First-principles data

monoclinic GaSi3N5 (C2/m) was studied in r2SCAN, where its crystal density equals 3.69 g/cm3 and its cohesive energy equals 5.58 eV/atom.
Within r2SCAN+rVV10, Ag2Nb2S5 (C2/m) is found to have a magnetic moment per atom of 0.00 Bohr magnetons per atom.
monoclinic tungsten dioxide (P21/c) was studied in r2SCAN+rVV10, where its crystal density equals 10.84 g/cm3, its cohesive energy equals 6.84 eV/atom and its density of states at the Fermi energy equals 0.129 per eV per atom. When it is measured, the density is 10.8 g/cm³ and the cohesive energy is 6.63 eV per atom (atomization enthalpy at 298 K, from measured heats, thermochemical cycle).
monoclinic SrInO4N (P21/c) was studied in r2SCAN, where its heat of formation equals -1.65 eV/atom.
cubic Sc2ZnS4 (Fd-3m) was studied in r2SCAN, where its incompressibility equals 82 GPa.
Within r2SCAN, orthorhombic ordered K0.5Li0.5O (Cmc21) is found to have a crystal density of 2.52 g/cm3 and a cohesive energy of 3.34 eV/atom.
Ba3TiN3 (P63/m) was studied in r2SCAN, where its crystal density equals 4.20 g/cm3, its energy above the convex hull of competing phases equals 156 meV atom⁻¹, its cohesive energy equals 4.58 eV/atom and its density of states at the Fermi energy equals 0.16 per eV per atom.
Within r2SCAN+U, Ni4RhTaO8 (Immm) is found to have a largest atomic magnetic moment of 1.68 μ_B, a volume magnetization μ_0M of 0.00 T and an E(lowest non-FM order) − E(FM) of -88 meV per magnetic atom.
Within HSE06, orthorhombic VK2O2S (Cmcm) is found to have a computed direct band gap of 2.47 eV.
Within r2SCAN, monoclinic MgCa2Li4Si2N6 (C2/m) is found to have a heat of formation of -1.14 eV/atom.
triclinic Sn4Na8O11 (P1) was studied in r2SCAN, where its incompressibility equals 78 GPa.
Cu3B7O13Br (F-43c) was studied in r2SCAN, where its magnetic moment per atom equals 0.00 Bohr magnetons per atom.
Within r2SCAN+U, monoclinic Ti4Cr3FeLi12O20 (Pm) is found to have an incompressibility of 124 GPa.
tetragonal BeHg3Se4 (I-42m) was studied in r2SCAN+rVV10, where its incompressibility equals 59 GPa.
rhombohedral Fe3K (R-3m) was studied in r2SCAN, where its volume per atom equals 24.5 Å³ per atom.
Within HSE06, ZnSnP2 (P-4m2) is found to have a computed E_gap of 1.29 eV. Measurements on ZnSnP2 (I-42d) find a band gap of 1.67 eV (295 K, band-to-band photoluminescence).